At the PBEsol level, D022 TaAl₃ shows a lattice parameter a of 3.829 Å and a unit-cell parameter c of 8.502 Å. Experiment gives TaAl3 (I4/mmm) a = 3.84, c = 8.56 Å (DO22).
According to PBE0, B3 AlP has an elastic stiffness coefficient c33 of 138 GPa, an elastic stiffness coefficient c44 of 66.1 GPa and an elastic stiffness coefficient c66 of 66.1 GPa.
According to revPBE+D3, Zn₂In₂S₅ (No. 160) has a lattice parameter a of 3.852 Å and a unit-cell parameter c of 45.189 Å. In experiments on it, a = 3.85, c = 46.27 Å (diffraction).
At the revTPSS level, Cs₂AgBiBr₆ double perovskite shows a lattice parameter a of 11.352 Å. In experiments on it, a = 11.271 Å (double perovskite).
At the revPBE level, cubic perovskite CsPbCl₃ shows a shear modulus (isotropic average) of 8.75 GPa, an isotropic Young's modulus of 22.7 GPa, a Poisson's ratio of a randomly oriented polycrystal of 0.297, an elastic stiffness coefficient c11 of 40.4 GPa, an elastic stiffness coefficient c12 of 7.7 GPa and an elastic stiffness coefficient c13 of 7.7 GPa. Experimentally, it has a shear modulus of 5.67 GPa (cubic perovskite, 323 K, Hill average of single-crystal constants, pulse ultrasonic elastic constants) and a Poisson's ratio of 0.373 (cubic perovskite, 323 K, Hill average of single-crystal constants, pulse ultrasonic elastic constants).
At the vdW-DF2 level, colquiriite-type LiSrAlF₆ shows a shear modulus (isotropic average) of 30.3 GPa, an isotropic Young's modulus of 78.0 GPa, a Poisson's ratio of a randomly oriented polycrystal of 0.285, an elastic stiffness coefficient c11 of 98.7 GPa, an elastic stiffness coefficient c12 of 36.6 GPa and an elastic stiffness coefficient c13 of 44.3 GPa. As measured, it has a Young's modulus of 109 GPa (trigonal, 300 K).
At the HSE06 level, CaB₄O₇ (No. 14) shows a calculated VBM–CBM gap of 7.49 eV.
At the r²SCANh level, Magnéli phase V₄O₇ shows a V spin moment of 1.44 μ_B.
At the QSGW with the vertex level, perite PbBiO₂Cl (r2SCAN-optimized structure) shows a calculated smallest valence-to-conduction band separation at the same k-point of 4.11 eV. As measured, it has an optical gap of 2.45 eV (at an unstated temperature, by diffuse reflectance, on a powder).
At the HISS level, vacancy-ordered double perovskite Cs₂SnBr₆ (No. 225) (geometry optimized at the r²SCAN+rVV10 level) shows a calculated VBM–CBM gap of 2.81 eV.
At the r²SCAN+rVV10 level, YbB₆ (No. 221) shows a cell volume per atom of 9.9 A^3/atom.
At the HSE06 with spin-orbit coupling level, ScSI (No. 59) (geometry optimized at the r²SCAN+rVV10 level) shows a calculated VBM–CBM gap of 2.47 eV.
At the r²SCAN+D3 level, Ba₄Ru₃O₁₀ (No. 64) shows a calculated smallest valence-to-conduction band separation at the same k-point of 0.47 eV.
According to optB86b-vdW, zinc-blende CdTe (F-43m) has a lattice parameter a of 6.546 Å. Measurements on CdTe (F-43m) find a = 6.481 Å (zincblende, 298 K).
According to OFR2, diamond (C) has a cell volume per atom of 5.7 A^3/atom. Measurements on it find a volume of 5.67 Å³/atom (313 K, diffraction).
At the revPBE+D3 level, HfAu (No. 129) shows a heat of formation of -0.55 eV atom⁻¹.
At the r²SCAN+rVV10 level, TeCl₄ (No. 15) shows a calculated VBM–CBM gap of 3.22 eV.
At the SCAN level, TiBe12 (I4/mmm) shows a shear modulus (isotropic average) of 137 GPa, an isotropic Young's modulus of 302 GPa, a Poisson's ratio of a randomly oriented polycrystal of 0.103, an elastic stiffness coefficient c11 of 357 GPa, an elastic stiffness coefficient c12 of -1.8 GPa and an elastic stiffness coefficient c13 of 35.7 GPa. As measured, it has a shear modulus of 128 GPa (D2b), a Young's modulus of 282 GPa (D2b) and a Poisson's ratio of 0.099 (D2b).
At the r²SCAN+D4 level, gahnite (ZnAl₂O₄) shows an elastic stiffness coefficient c33 of 310 GPa, an elastic stiffness coefficient c44 of 150 GPa and an elastic stiffness coefficient c66 of 150 GPa. Experiment gives it a C44 of 139 GPa (spinel, single crystal, 298 K, Brillouin scattering).
At the MS2 level, K2Cd(CN)4 (Fd-3m) shows an elastic stiffness coefficient c33 of 21.3 GPa, an elastic stiffness coefficient c44 of 2.8 GPa and an elastic stiffness coefficient c66 of 2.8 GPa.
According to LAK, under hydrostatic pressure, chalcopyrite CuGaS₂ has an incompressibility of 84 GPa. Experiment gives it a bulk modulus of 94 GPa (chalcopyrite).
According to revPBE+D3, zinc-blende ZnS (remark: without LO-TO splitting) has a highest phonon wavenumber at q = 0 (without LO–TO splitting) of 286 cm⁻¹. Experiment gives it a highest zone-centre phonon of 277.5 cm⁻¹ (16 K, Raman scattering).
According to BEEF-vdW, Bi3(TeO6)(BO3) (P63) has a calculated VBM–CBM gap of 2.77 eV.
At the PBE level, SrC₂-I shows a lattice parameter a of 4.124 Å and a unit-cell parameter c of 6.807 Å. When it is measured, a = 4.11 Å.